Task: estimate the GGA-PBEsol result for the (110) face of monoclinic Ba₂Zr₃O₈ (C2/m, no. 12) (film 5.7 angstroms in thickness).
Answer: ionization energy 5.1 eV

Q: What does DSH give for chalcopyrite CuAlTe₂?
A: The calculated widest gap near the Fermi level is 2.610 eV and the calculated gap between filled and empty levels is 2.610 eV.
In the lab, it shows a band gap of 2.06 eV.

Task: estimate the SevenNet-l3i5 (machine-learned potential) result for orthorhombic Mn₂PtAg (F222, no. 22).
Answer: volume 15 Å³ per atom

Q: What does GGA-PBEsol give for trigonal Ta₃NbW₈ (P3m1, no. 156)?
A: The density of states within about 0.4 eV of the Fermi level is 0.485 states/eV per atom.

Q: What does r²SCAN give for Hf2Zr2Al3 (P6/mmm)?
A: The density of states within about 0.4 eV of the Fermi level is 0.520 states/eV per atom.

Q: What does GGA-PBEsol give for the (010) face of orthorhombic Na₄TlI₅ (Immm, no. 71) (film 13.2 angstroms in thickness)?
A: The ionization energy is 5.5 eV.

Task: estimate the rev-vdW-DF2 result for a neutral Zn-on-Ag antisite (site 2 of 3) in tetragonal Sr₂Ag₄Zn₃In (P4̄m2, no. 115) (supercell of 30 atoms).
Answer: density of states within about 0.4 eV of the Fermi level 0.478 states/eV per atom

Task: estimate the DFT-LDA result for monoclinic Hf₂SSe₃ (P2/m, no. 10).
Answer: electron effective mass 0.43 electron masses

Q: What does r²SCAN+D3(BJ) give for the (100) face of orthorhombic In₃Al₂N₂P₃ (Imm2, no. 44) (film 3.8 angstroms in thickness)?
A: The surface energy is 0.8 J/m².

Q: What does OFR2 give for tetragonal Sc₂Ag₃ (I4/mmm, no. 139)?
A: The density of states within about 0.2 eV of the Fermi level is 0.646 states/eV per atom.

Task: estimate the SG4 result for the (100) face of zircon-type BiVO₄ (film 11.0 angstroms in thickness).
Answer: calculated smallest direct gap 2.654 eV

Task: estimate the HSE result for the (110) face of tetragonal Hf₂TiNi (P4/mmm, no. 123) (film 6.6 angstroms in thickness).
Answer: calculated band gap 0.0 eV